First-principles data

At the DFT-r2SCAN level, zinc-blende GaN in F-43m (+1.5% uniaxial strain along [111]) (remark: without LO-TO splitting) shows an ω_max(Γ) of 545 1/cm. In experiments on unstrained GaN (F-43m), the highest zone-centre phonon is 552 cm⁻¹. At the DFT-HSE06 level, LaCa2S3 in P-3m1 (remark: without LO-TO splitting) shows an ω_max(Γ) of 306 1/cm. According to DFT-PBEsol, Zn3Mg2Se5 in R3m (on the lattice of Mg2Zn3S5) (remark: without LO-TO splitting) has an ω_max(Γ) of 395 1/cm. According to MACE-MPA-0 (machine-learned potential), Zn4CdO5 in R3m (+1% biaxial strain in the (0001) plane) (remark: without LO-TO splitting) has an ω_max(Γ) of 537 1/cm. According to BEEF-vdW, CdI2-type SiS2 (-0.5% uniaxial strain along [11-20]) (remark: without LO-TO splitting) has an ω_max(Γ) of 566 1/cm. When unstrained SiS2 (bulk chain structure of edge-sharing tetrahedra, Ibam) is measured, the highest zone-centre phonon is 630 cm⁻¹ (Raman). At the DFT (LDA) level, K3Ag3P2 in R-3m (remark: without LO-TO splitting) shows an ω_max(Γ) of 343 1/cm. According to DFT-HSE06, Al2CuNi2 in P3m1 (remark: without LO-TO splitting) has an ω_max(Γ) of 378 1/cm. At the DFT-PBEsol level, K3LuBi2O8 in P-3m1 (remark: without LO-TO splitting) shows an ω_max(Γ) of 731 1/cm. At the PET-OMAD-S (machine-learned potential) level, SnRu in Pm-3m (remark: without LO-TO splitting) shows an ω_max(Γ) of 166 1/cm. At the EAM (force field) level, Pt5Ti in Cmmm (remark: without LO-TO splitting) shows an ω_max(Γ) of 241 1/cm. According to SevenNet-l3i5 (machine-learned potential), SnRh3 in I4/mmm (remark: without LO-TO splitting) has an ω_max(Γ) of 181 1/cm. At the DFT-PBEsol level, C49 HfSi2 in Cmcm (+1.5% biaxial strain in the (010) plane) (remark: without LO-TO splitting) shows an ω_max(Γ) of 422 1/cm.